compound, space group, system, theory, remark, result, measured
LiMgPdCd, No. 216, -, PET-OMAD-S (machine-learned potential), -, bulk modulus 72 GPa, -
half-Heusler ScNiSb, No. 216, -, DFT-r2SCAN, -, electron effective mass m* 0.80 m₀, -
TiWRuC, No. 186, -, DFT (LDA), -, "near-Fermi-level density of states (DOS, window half-width ≈ 0.2 eV) 0.624 states/eV per atom", -
aluminum nitride, -, -2% (0001) biaxial strain, DFT (LDA), -, harmonic average of the effective mass of holes over crystal directions 0.899 m₀; strain-induced change in total energy 12.52 meV/atom; average in-plane stress (σ_xx + σ_yy)/2 (tensile > 0) -10.19 GPa, -
gallium phosphide, -, -1.2% (001) biaxial strain, SCAN, -, atomic volume 20.0 A^3/atom, unstrained GaP (F-43m): volume = 20.24 Å³/atom (diffraction)
Heusler TiAu₂In, -, -, PET-OMAD-S (machine-learned potential), -, enthalpy of formation -0.33 eV per atom, -
Nb3In, Pm-3n, -, rVV10, -, "near-Fermi-level density of states (DOS, window half-width ≈ 0.2 eV) 1.588 states/eV per atom", -
MoWC₂, No. 164, -, PET-OMAD-S (machine-learned potential), without LO-TO splitting, ω_max(Γ) 730 cm^-1, -
indium phosphide, -, under 2 GPa pressure, Vashishta (force field), -, atomic volume 24.6 A^3/atom, InP (F-43m) at ambient pressure: volume = 25.27 Å³/atom (diffraction)
potassium azide, No. 166, -, DFT-PBEsol, without LO-TO splitting, ω_max(Γ) 2205 cm^-1, "KN3 (I4/mcm): highest zone-centre phonon = 2030 cm⁻¹ (powder, IR spectroscopy)"
CsCl-type ScAg, -, -, PET-OMAD-S (machine-learned potential), without LO-TO splitting, ω_max(Γ) 171 cm^-1, -
zinc-blende beryllium sulfide, -, -, DFT-PBEsol, -, electron effective mass m* 0.36 m₀, -
TiNb₂, No. 164, with the lattice vectors of TiW₂, DFT-PBEsol, -, "near-Fermi-level density of states (DOS, window half-width ≈ 0.2 eV) 1.304 states/eV per atom; average band velocity magnitude at E_F 2.939 10⁵ m/s; Hill shear modulus 45.24 GPa; E_VRH 127.0 GPa; stiffness matrix element C11 273.9 GPa; stiffness matrix element C12 203.1 GPa", -
Be₅Co, No. 216, -, DFT (LDA), -, "near-Fermi-level density of states (DOS, window half-width ≈ 0.2 eV) 0.437 states/eV per atom; Hill shear modulus 146.8 GPa; E_VRH 339.2 GPa; stiffness matrix element C11 346.9 GPa; stiffness matrix element C12 72.90 GPa; stiffness matrix element C44 153.6 GPa", -
SnSi₃, No. 42, "(001) plane strained biaxially by +1%, remaining dimensions unchanged", DFT-PBEsol, -, strain-induced change in total energy 2.387 meV/atom; average in-plane stress (σ_xx + σ_yy)/2 (tensile > 0) 1.581 GPa, -
PtAu, No. 166, -, DFT-PBE, -, softest optical mode frequency at q = 0 (negative if unstable) 56.90 cm^-1, -